| crystal | space group | expt. | method | mean atomic volume [Å^3/atom] |
|---|---|---|---|---|
| cubic Sc3SbTe3 | No. 221 | - | r2SCAN+rVV10 | 28.0 |
| orthorhombic Np2Te3 | No. 62 | - | r2SCAN+rVV10 | 31.9 |
| cubic HfAl2 | No. 227 | - | r²SCAN | 17.1 |
| Al14Si3N18 | P3m1 | - | r²SCAN | 10.5 |
| monoclinic CeBiHf6Si8O32 | No. 8 | - | r²SCAN | 11.2 |
| monoclinic ZrIBr2 | No. 5 | - | r2SCAN+rVV10 | 32.9 |
| orthorhombic HfMnGe | No. 62 | - | r²SCAN | 16.5 |
| U4V2O13(SeO4)4 | P-1 | - | r2SCAN+D4 | 15.3 |
| monoclinic NdHfGeTaO8 | No. 5 | - | r²SCAN | 11.7 |
| monoclinic K2W7S16 | No. 7 | - | r2SCAN+rVV10 | 25.1 |
| LaCoO3 | R-3c | LaCoO3 (Pm-3m): volume 11.15 Å³/atom (diffraction) | r2SCAN+U | 11.2 |
| trigonal RbInO2 | No. 152 | - | r2SCAN+rVV10 | 19.7 |